## Co$_3$Ru$_5$MoNb$_3$ (Pmm2, No. 25)
revTPSS results
cell volume per atom: 13.8 Å³ per atom

## AlScGa$_4$N$_6$ (Cm, No. 8)
r²SCAN results
electron band mass: 0.23 m0

## ordered K$_{0.5}$Na$_{0.5}$Ta$_{0.5}$Nb$_{0.5}$O$_3$ (Pmmm, No. 47), -0.8% biaxial strain in the (100) plane
PBEsol results
largest Ta–ligand distance in the first coordination shell: 1.989 Å
lattice strain perpendicular to the (100) planes: 0.280 %

## Ga$_3$P$_2$Sb (P3m1, No. 156)
PBE+D3(BJ) results
calculated E$_{gap}$: 0.00 eV
lab value: Ga3P2Sb (alloy, F-43m): band gap 1.7 eV (film, spectroscopic ellipsometry)

## KMn2F6 (Imma)
PBE+U results
magnetic moment per atom: 1.00 Bohr magnetons per atom

## B2 CoAl (Pm-3m), +4.5% uniaxial strain along [111]
LDA results
calculated E$_{gap}$: 0.00 eV
lab value: unstrained CoAl (Pm-3m): band gap 0 eV (metallic, no gap)

## Ru$_3$Gd (Pm$\bar{3}$m, No. 221)
PET-OMat-S (machine-learned potential) results
cell volume per atom: 16.7 Å³ per atom

## Li3FeN2 (Ibam)
PBEsol results
formation enthalpy: -0.50 eV/atom

## Ga$_2$Li (Fm$\bar{3}$m, No. 225)
PBE results
ρ$_{calc}$: 4.515 g/cm3
mean NN distance: 2.595 Å
a-axis length: 5.994 Å
average Li-site bond length (8 nearest neighbors): 2.595 Å

## W (Im-3m)
r²SCAN results
mean density of states in a window of roughly ±0.2 eV centred on E$_F$: 0.391 states/eV per atom
average Fermi velocity: 8.431 10⁵ m/s
G$_H$: 159.9 GPa
Hill Young's modulus E$_H$: 411.3 GPa
c$_{11}$: 551.0 GPa
c$_{12}$: 205.1 GPa
lab value: shear modulus 161 GPa (approximate value), Young's modulus 411 GPa (bcc), C11 501 GPa (bcc), C12 205 GPa (single crystal, 293 K)

## InGaAl4N6 (Cm), -0.8% biaxial strain in the (100) plane
PBEsol results
electron band mass: 0.26 m0

## ZnSiN2 (P-6m2)
rev-vdW-DF2 results
mean density of states in a window of roughly ±0.2 eV centred on E$_F$: 0.403 states/eV per atom

## tin carbide (SnC) (R3m, No. 160)
PBE results
cell volume per atom: 16.4 Å³ per atom

## CoFeF$_4$ (Cmmm, No. 65), -2.4% uniaxial strain along [010]
vdW-DF-C09 results
largest local magnetic moment (spin contribution): 3.723 Bohr magnetons

## ordered In$_{0.5}$Al$_{0.5}$GaS$_3$ (Cm, No. 8), +1.5% uniaxial strain along [010]
PBEsol results
electron band mass: 0.17 m0

## HfY$_2$GeO$_7$ (Cm, No. 8), at 10 GPa
r2SCAN+rVV10 results
hole effective mass (harmonic mean over directions): 4.299 m0